We ran SevenNet-0+D3(BJ) (machine-learned potential) on Sr2SnTiO6 (Fm-3m) and found that its formation energy per atom is -2.82 eV/atom.
We ran PBE0@PBE on a sheet of 1T-HfSe2 (P-3m1) (2 layers) and found that its calculated VBM–CBM gap is 1.87 eV. Experimentally, bulk HfSe2 (P-3m1) has a band gap of 1.1 eV.